Computed values

Formula; Space group; Case; Theory; Remark; Highest phonon wavenumber at q = 0 (without LO–TO splitting) [cm-1]; experiment
Ba2P; Fm-3m; -; hybrid DFT (HSE06); without LO-TO splitting; 185; -
GeSiC; P3m1; P = 6 GPa; DFT (r2SCAN); without LO-TO splitting; 769; -
LiCsTe; P4/nmm; -; MACE-MPA-0 (machine-learned potential); without LO-TO splitting; 285; -
HfSSe; C2/m; in the unit cell of PtSSe; optPBE-vdW; without LO-TO splitting; 318; -
SnSc₃O; Pm3̄m; -; DFT (LDA); without LO-TO splitting; 476; -
Al₄Co₅Ge; P4/mmm; -; DFT-PBEsol; without LO-TO splitting; 404; -
NiPt; R3̄m; -; MACE-MPA-0 (machine-learned potential); without LO-TO splitting; 241; -
InGa2Al2N5; R3m; -; DFT (r2SCAN); without LO-TO splitting; 800; -
RuNb₃; Fm3̄m; P = 15 GPa; DFT-PBEsol; without LO-TO splitting; 254; -
CaCsBN₂; I4̄m2; -; DFT-PBEsol; without LO-TO splitting; 1644; -
SnZr₂S₅Se; P3m1; -; rVV10; without LO-TO splitting; 330; -
Ta₆O; C2/m; biaxially strained by +2.4% in the (001) plane; DFT (r2SCAN); without LO-TO splitting; 635; -
c-Zr₃N₄; I4̄3d; -; GAM; without LO-TO splitting; 646; -
In₅As₂Sb₃; R3m; -; PET-OMAD-S (machine-learned potential); without LO-TO splitting; 207; -
LuBrI₂; P2₁/m; biaxially strained by +0.75% in the (010) plane; r2SCAN+D3(BJ); without LO-TO splitting; 164; -
Co₂ScBSi; I4mm; -; DFT-PBEsol; without LO-TO splitting; 557; -
SiO2; P21/c; -0.75% biaxial strain in the (100) plane; DFT (r2SCAN); without LO-TO splitting; 1199; unstrained SiO2 (rutile (stishovite), P42/mnm): highest zone-centre phonon = 967 cm⁻¹ (Raman scattering)
Ca₃LiTlO₄; Cm; -; DFT (r2SCAN); without LO-TO splitting; 547; -
TiZrSi₂; Pmn2₁; -; DFT-PBEsol; without LO-TO splitting; 433; -
In₃BP₂Sb₂; Pmm2; -; optPBE-vdW; without LO-TO splitting; 443; -
B20 RuGe; -; +1% [110] uniaxial strain; DFT (r2SCAN); without LO-TO splitting; 300; -
GeSi₂; P3m1; -; PET-OMat-S (machine-learned potential); without LO-TO splitting; 481; -
InNiBa; P6̄m2; -; PET-OMat-S (machine-learned potential); without LO-TO splitting; 170; -
Al₃In₄NP₆; R3m; -; DFT-PBEsol; without LO-TO splitting; 513; -
KRbS₅; Cm; P = 3 GPa; DFT-PBEsol; without LO-TO splitting; 475; -
ZrCa₆Se₈; Fm3̄m; biaxially strained by -0.75% in the (001) plane; DFT (r2SCAN); without LO-TO splitting; 267; -
D019 SnNi₃; -; biaxially strained by +0.8% in the (101̄0) plane; SevenNet-l3i5 (machine-learned potential); without LO-TO splitting; 251; -
Fe3Co4Ge; P4/mmm; at 8 GPa; DFT-PBEsol; without LO-TO splitting; 326; -
Al₂GaP₃; Immm; -; DFT (r2SCAN); without LO-TO splitting; 298; -
Ti₆SeO₅; P6̄2m; biaxially strained by -1% in the (101̄0) plane; CHGNet 0.3.0 (machine-learned potential); without LO-TO splitting; 453; -
InFrSe₂; R3̄m; -; DFT-PBEsol; without LO-TO splitting; 177; -
2H-AlCuO₂; P6₃/mmc; -4.5% [11̄00] uniaxial strain; DFT (r2SCAN); without LO-TO splitting; 889; unstrained AlCuO2 (delafossite, R-3m): highest zone-centre phonon = 767 cm⁻¹ (powder, Raman spectroscopy)